First-principles data

AM05 predicts that Cs3O4F [I4/mmm] has a DOS within ~0.2 eV of E_F of 1.590 states/eV per atom. DFT (PBEsol) predicts that Mg6 O8 Sn1 [Fm-3m] has a G_H of 93.66 GPa, a Young's modulus (Voigt–Reuss–Hill average) of 226.9 GPa, an elastic stiffness constant C11 of 225.1 GPa, an elastic stiffness constant C12 of 84.09 GPa and an elastic stiffness constant C44 of 113.3 GPa. TASK gives O4 Tl3 V1 [Imm2] a computed band gap E_g of 3.54 eV. hybrid DFT (HSE06) predicts that Ge1 Si7 Sn2 [R3m] has a computed band gap E_g of 0.59 eV. OFR2 gives O4 Y2 Zn1 [Fd-3m] a hole effective mass (harmonic mean over directions) of 1.049 m_0. MACE-MPA-0 (machine-learned potential) gives Na2CdSnS4 [I-4] a heat of formation of -0.80 eV per atom. PET-OMat-S (machine-learned potential) predicts that In4AsP3 [Pm-3m] (+2% uniaxial strain along [110], other dimensions held) (remark: without LO-TO splitting) has a top zone-centre optical mode of 217 cm⁻¹. DFT (r2SCAN) gives HfTiAsP [P-6m2] a ρ_ab (phonon-limited, 300 K) of 31.43 micro-ohm cm, a c-axis ρ_e-ph at 300 K of 54.19 micro-ohm cm, an electron-phonon mass enhancement parameter λ of 0.188 and an electron mean free path at 300 K of 8.737 nm. DFT (r2SCAN) gives Au1 Bi2 K4 Rb1 [R-3m] a density of 4.526 g/cm3, an avg. NN distance r_NN of 3.301 angstrom, an a of 6.059 angstrom, a lattice parameter c of 29.66 angstrom and an average distance from the Bi site to its first coordination shell of 2.732 angstrom. hybrid DFT (HSE06) predicts that zincblende SnGe (+3% biaxial strain parallel to (001)) (remark: doubtful) has a computed lowest direct bandgap of 0.383 eV. DFT (PBEsol) gives As1 Ga2 In3 P4 [Imm2] (-1.5% biaxial strain parallel to (001)) a lowest zone-centre optic mode frequency (negative when imaginary) of 47.44 cm⁻¹. MACE-MPA-0 (machine-learned potential) gives Ac1 Na1 Se3 Sr2 Te1 [Pm] a K_0 of 36 GPa. r2SCAN+SOC gives Ti6MoWGe4 [C2/m] a DOS within ~0.4 eV of E_F of 0.663 states/eV per atom. DFT (LDA) gives Al3 Pd2 Sc3 Si1 [P-62m] a heat of formation of -0.77 eV per atom. PET-OMAD-S+D3(BJ) (machine-learned potential) predicts that TeS2 [R-3m] (-3% biaxial strain in the (0001) plane, other dimensions held) (remark: doubtful: it relaxed to a cell whose proportions differ from the given one's by over 8%) has a strain energy E_s of 13.85 meV per atom and an average in-plane stress (tensile positive) of -3.430 GPa. HSE06+D3(BJ) gives V3MoS5Se3 [P3m1] a heat of formation of -1.01 eV per atom. DFT (r2SCAN) gives Fe1 In1 Rh2 [R-3m] (remark: not the ground state) a mean atomic volume of 14.9 A^3/atom. HISS gives Sb2Se2Te [Cm] a computed band gap E_g of 0.70 eV. HISS predicts that Ga1 Nb1 O4 [Cmcm] (in the LuNbO4 lattice) has a computed lowest direct bandgap of 5.429 eV. vdW-DF3-opt2 gives Ag1 Ga1 Se1 Te1 [I212121] a mean atomic volume of 27.8 A^3/atom. DFT (r2SCAN) gives Mo3Ru [Immm] (on the lattice of Nb3Ru) a DOS within ~0.2 eV of E_F of 0.987 states/eV per atom, an average Fermi velocity of 3.952 10⁵ m/s, a direction-averaged ω_p of 5.636 eV and a ⟨ρλ⟩ (orientational average) of 7.689 10⁻¹⁶ Ω m². DFT (r2SCAN) gives Al3 As1 P2 [I-4m2] (+1.5% (001) biaxial strain, out-of-plane dimension fixed) an avg. NN distance r_NN of 2.414 angstrom, a shortest Al–neighbor distance in the first coordination shell of 2.404 angstrom and a maximum first-shell Al–neighbour separation r_max of 2.460 angstrom. WC predicts that Bi1 Ga2 Sr1 [P4/mmm] has a DOS within ~0.2 eV of E_F of 0.506 states/eV per atom. rSCAN predicts that CsCaCO3F [P-6m2] has a computed lowest direct bandgap of 4.863 eV. SevenNet-0 (machine-learned potential) predicts that Nb1 O4 Y1 [F-43m] has a mean atomic volume of 33.4 A^3/atom. When Nb1 O4 Y1 (C2/c) is measured, the volume is 12.36 Å³/atom (diffraction). r2SCAN0 gives Ge2 S1 Te1 [R3m] (4 GPa) a computed band gap E_g of 1.02 eV. DFT (PBEsol) gives La2GeSi [Amm2] (remark: without LO-TO splitting) a top zone-centre optical mode of 263 cm⁻¹. SevenNet-l3i5+D3(BJ) (machine-learned potential) predicts that AuPS2 [Pm] (remark: doubtful: it relaxed to a cell whose proportions differ from the given one's by over 8%) has a G_H of 14.93 GPa, a Young's modulus (Voigt–Reuss–Hill average) of 37.52 GPa and a ν_H of 0.256. hybrid DFT (HSE06) gives Be2LiGaSe4 [I-42m] a density of 4.317 g/cm3, an avg. NN distance r_NN of 2.304 angstrom, an a of 5.389 angstrom, a lattice parameter c of 10.88 angstrom and an average of the 4 shortest interatomic distances from the Li site of 2.432 angstrom. DFT (LDA) predicts that Rb2Li2ThO4 [C2/m] has an effective mass of electrons of 0.46 m_0. MS-B86bl gives K2ThI2Br4 [C2/m] a computed band gap E_g of 3.83 eV. PET-OMat-S+D3(BJ) (machine-learned potential) predicts that Al2 Ga1 In1 Sb4 [P-42m] has a G_H of 24.68 GPa, a Young's modulus (Voigt–Reuss–Hill average) of 63.28 GPa, an elastic stiffness constant C11 of 69.98 GPa, an elastic stiffness constant C12 of 37.60 GPa, an elastic stiffness constant C13 of 37.67 GPa and an elastic stiffness constant C33 of 69.77 GPa.